Simulation summary

Cd2PCl2 (space group P21/c) by r2SCAN+rVV10 → average volume per atom 24 Å^3/atom; vs experiment: volume 23.90 Å³/atom (diffraction)
ScIn3S6 (space group I41/amd) by HSE06 → calculated energy band gap 1.8 eV
Zr4BN2 (space group Cmmm) by r2SCAN → G 117 GPa, Young's modulus of elasticity 290 GPa
Sc4TaN5 (space group P63/mmc) by r2SCAN+rVV10 → mass density 6.51 g/cc, energy relative to competing phases 9 meV atom⁻¹, crystal binding energy relative to isolated atoms 7.05 eV atom⁻¹, Fermi-level density of states 0.06 per eV per atom